First-principles data

ordered Ge0.5Sn0.5Ta2C2 (space group #156) was studied in DFT-PBEsol, where its density of states within about 0.2 eV of the Fermi level equals 0.300 states/eV per atom.
Within DFT-PBE, ordered GaAs0.25Sb0.75 (space group #38) (-1% uniaxial strain parallel to [010]) is found to have a longest distance from As to its first shell of neighbours of 2.585 Å and a mean transverse strain of 0.240 %.
Within r2SCAN+rVV10, AgPAsI (space group Pmm2) is found to have a density of states within about 0.2 eV of the Fermi level of 0.351 states/eV per atom and a mean Fermi velocity of 7.465 10⁵ m/s.
Within AM05, Zr2Hf2N3 (space group #160) ((10-10) biaxial strain, ε = -2.25%) is found to have a theoretical band gap of 0.00 eV.
Within DFT (LDA), CsCl-type CsAu (space group Pm-3m) (+2.4% uniaxial strain along [001]) is found to have an energy relative to the unstrained cell of 0.729 meV/atom and a uniaxial stress, positive in tension of 0.306 GPa.
Within DFT (LDA), ordered Sr0.5Ca0.5RuO3 (space group #121) ((001) biaxial strain, ε = +3%) is found to have a density of states within about 0.2 eV of the Fermi level of 0.774 states/eV per atom and a largest spin moment on one atom of 0.000 μB.
ordered Mg0.4Cd0.6S0.8Te0.2 (space group #119) was studied in PET-OMat-S (machine-learned potential), where its elastic constant C44 equals 19.93 GPa, its Poisson's ratio (Hill average) equals 0.351, its longitudinal speed of sound in a polycrystal equals 4.202 km/s, its transverse speed of sound in a polycrystal equals 2.013 km/s and its elastic Debye temperature equals 225.6 K.
ordered Sn0.5Si0.5O2 (space group #4) was studied in DFT-PBEsol, where its electron effective mass equals 0.65 m_e.
Co3Ru3WTa (space group #99) ((001) biaxial strain, ε = -1.5%) was studied in DFT (r2SCAN), where its density of states within about 0.2 eV of the Fermi level equals 0.736 states/eV per atom, its energy relative to the unstrained cell equals 7.926 meV/atom and its mean in-plane stress, positive in tension equals -6.776 GPa.
AlTi (space group #187) was studied in DFT-PBEsol, where its lattice constant a equals 2.845 Å, its lattice constant c equals 4.621 Å, its density equals 3.838 g/cm³, its mean distance to the nearest neighbour equals 2.835 Å, its shortest distance from Al to its first shell of neighbours equals 2.835 Å and its longest distance from Al to its first shell of neighbours equals 2.845 Å. Experiment gives AlTi (P4/mmm) a density of 3.91 g/cm³.
A 2D sheet of W2MoSe6 was studied in GLLB-SC, where its theoretical smallest direct gap equals 2.134 eV.
CrMoSe6 (space group #6) (at 1.5 GPa) was studied in rVV10, where its longest distance from Cr to its first shell of neighbours equals 2.322 Å and its change in volume equals -7.630 %.
Within DFT-PBE, In2Si2O7 (space group Fd-3m) (at 6 GPa) is found to have a theoretical smallest direct gap of 2.676 eV.
Within r2SCAN+SOC, W2NbCrN4 (space group P3m1) is found to have a density of states within about 0.4 eV of the Fermi level of 0.467 states/eV per atom.
ZrVC2 (space group R-3m) (-3.6% uniaxial strain along [11-20]) was studied in DFT-PBE, where its density of states within about 0.2 eV of the Fermi level equals 0.443 states/eV per atom, its mean Fermi velocity equals 3.994 10⁵ m/s, its energy relative to the unstrained cell equals 19.59 meV/atom and its uniaxial stress, positive in tension equals -16.02 GPa.
cubic perovskite HgCsCl3 (-0.75% uniaxial strain parallel to [110]) was studied in PBEsol+D3, where its lowest optical phonon at the zone centre (negative if imaginary) equals 38.00 cm⁻¹.
Within DFT (r2SCAN), Pb3Si7 (space group #119) is found to have a formation energy of 0.20 eV/atom.
Within PET-OMat-S (machine-learned potential), Zn3S2Se (space group #157) is found to have a volume of 21.3 Å³/atom.
Al2CoRu (space group #123) was studied in DFT (r2SCAN) (remark: without LO-TO splitting), where its highest zone-center phonon equals 393 cm-1.
ordered Zr0.75Hf0.25O2 (space group #38) was studied in DFT (r2SCAN), where its electron effective mass equals 0.87 m_e.
ZrMg2O4 (space group #227) was studied in DFT-PBE, where its bulk modulus equals 142 GPa.
Within DFT-PBE, Cs2CoS2 (space group Ibam) is found to have a formation energy of -0.78 eV/atom.
Within Tersoff (force field), SiGe (space group Amm2) (remark: without LO-TO splitting) is found to have a highest zone-center phonon of 501 cm-1. In experiments on Si0.5Ge0.5 (diamond-type random alloy, Fd-3m), the highest zone-centre phonon is 490 cm⁻¹ (film, 300 K, Raman scattering).
Within DFT-PBEsol, CsCl-type AlCo is found to have an elastic constant C44 of 153.0 GPa, a Poisson's ratio (Hill average) of 0.249, a longitudinal speed of sound in a polycrystal of 7.480 km/s, a transverse speed of sound in a polycrystal of 4.325 km/s and an elastic Debye temperature of 636.3 K. As measured, it has a Debye temperature of 630 K (calorimetric, adiabatic low-temperature calorimetry).